{"formula": "L11 PtCu", "sg": "R-3m", "case": "+2% biaxial strain in the (0001) plane, other dimensions held", "xc": "LDA", "remark": "doubtful", "strain energy [meV per atom]": 19.27}
{"formula": "HfZrS4 (hafnium zirconium sulfide)", "sg": "P-3m1", "case": "+1.6% (0001) biaxial strain, out-of-plane dimension fixed", "xc": "PBE+D3(BJ)", "mean nearest-neighbour (NN) spacing [Å]": 2.561, "smallest first-neighbour distance of hafnium [Å]": 2.557, "longest Hf bond length in the first coordination shell [Å]": 2.557}
{"formula": "Pb2HfTiO6", "sg": "P4mm", "xc": "PBEsol+U", "atomic volume [Å^3/atom]": 13.3}
{"formula": "GeSi2O6", "sg": "C222", "case": "-0.8% strain applied along the [001] axis", "xc": "PET-OMat-S (machine-learned potential)", "atomic volume [Å^3/atom]": 14.9}
{"formula": "YSc2InN4 (yttrium scandium indium nitride)", "sg": "P2/m", "case": "(001) in-plane biaxial strain of +2.25%", "xc": "LAK", "strain energy [meV per atom]": 16.48, "average in-plane normal stress (+ tensile, − compressive) [GPa]": 9.111}
{"formula": "h-WO3", "sg": "P6/mmm", "experiment": "WO3 (hexagonal, P6/mmm): optical gap 3.17 eV (nanostructure, hydrothermal nanosheet film grown with 20% ethanol, UV-Vis Tauc plot)", "xc": "LDA", "calculated E_gap [eV]": 0.59}
{"formula": "NaLiH2 (sodium lithium hydride)", "sg": "P4/mmm", "case": "(001) in-plane biaxial strain of -2%", "xc": "GGA-PBEsol", "hole eff. mass (directional harmonic avg.) [m_0]": 0.628, "strain energy [meV per atom]": 2.681, "average in-plane normal stress (+ tensile, − compressive) [GPa]": -1.544}
{"formula": "Sb2SeTe2", "case": "isolated sheet", "xc": "LDA", "remark": "without LO-TO splitting", "highest optical phonon frequency at Γ [cm⁻¹]": 189}
{"formula": "InGaSb2 (indium gallium antimonide)", "sg": "P3m1", "xc": "PW91", "remark": "without LO-TO splitting", "highest optical phonon frequency at Γ [cm⁻¹]": 197}
{"formula": "NdFeCuSi3", "sg": "P-6m2", "xc": "PET-OMat-S (machine-learned potential)", "ΔH_f [eV per atom]": -0.37}
{"formula": "Tl6NbAsSe8", "sg": "P-43m", "xc": "HSE06@PBE", "calculated minimum vertical band gap [eV]": 1.831}
{"formula": "Fe6CoNi intermetallic", "sg": "Amm2", "xc": "PET-OMat-S (machine-learned potential)", "K_0 [GPa]": 163}
{"formula": "Ga3Te4", "sg": "Fd-3m", "xc": "GGA-PBE", "ΔH_f [eV per atom]": -0.19}
{"formula": "TaN", "sg": "P63/mmc", "experiment": "volume 9.89 Å³/atom (diffraction)", "xc": "r²SCAN", "atomic volume [Å^3/atom]": 10.7}
{"formula": "HfMoN2", "sg": "P-6m2", "xc": "GGA-PBE", "atomic volume [Å^3/atom]": 12.7}
{"formula": "SnSi3 (tin silicide)", "sg": "P3m1", "case": "(0001) in-plane biaxial strain of -1.6%", "xc": "GGA-PBE", "cell length a [Å]": 3.990, "lattice parameter c [Å]": 6.769, "D_calc [g/cm3]": 3.611, "mean nearest-neighbour (NN) spacing [Å]": 2.421, "smallest first-neighbour distance of silicon [Å]": 2.368, "longest Si bond length in the first coordination shell [Å]": 2.621}